compound; symmetry; system; functional; remark; result; experimental value
Sr4As2ClBr; Cmmm; P2/m chemical order, 62% hetero-pairs; HSE06 hybrid DFT; -; mean atomic volume 31.2 Å³ per atom; -
NiAu5Ga2Bi2; P3m1; -; PET-OMat-S (machine-learned potential); doubtful: it relaxed to a cell whose proportions differ from the given one's by over 8%; "single-crystal elastic constant C44 8.15 GPa; ν_VRH 0.429; longitudinal sound speed in the polycrystalline material 2.429 km/s; speed of sound (shear waves, polycrystal) 0.858 km/s; θD^el 103.3 K"; -
Mo4AuGeC2; P-6m2; -1.6% uniaxial strain parallel to [11-20]; HISS; -; mean atomic volume 13.2 Å³ per atom; -
Ba5Ga6; P-6m2; -; HSE06 hybrid DFT; -; lowest optical phonon frequency at Γ (imaginary shown as negative) 43.80 cm-1; -
K3SbO4; P-43n; biaxial ε∥ = -4.5%, (001) plane; SCAN; -; electron band mass 0.49 m₀; -
MgZr3C; Pm-3m; -; r2SCAN meta-GGA; -; compression modulus 125 GPa; -
C2N2S3; Pnma; at 8 GPa; GW (G₀W₀@PBEsol); -; computed E_gap 3.63 eV; -
antifluorite K2ReCl6; Fm-3m; -; r2SCAN meta-GGA; not the ground state; mean atomic volume 26.5 Å³ per atom; volume 26.64 Å³/atom (diffraction)
CuCN; P6mm; -; HSE06+BSE; -; median optical transition energy 3.908 eV; -
Mn3AlB4; Pmmm; biaxial ε∥ = -1%, (001) plane; DFT (PBEsol); -; "length of lattice vector a 2.767 Å; b lattice parameter 2.888 Å; c lattice constant 8.164 Å; density ρ 5.982 g cm⁻³; mean NN distance 1.945 Å; min. B–1NN distance 1.722 Å"; -
C10H10Cl4N2Pt; C2/m; at 2 GPa; HSE06+D3(BJ); -; computed minimum direct energy gap 2.136 eV; -
Na2ZnSnSe4; I-42m; at 4 GPa; r2SCAN meta-GGA; -; mean atomic volume 21.8 Å³ per atom; -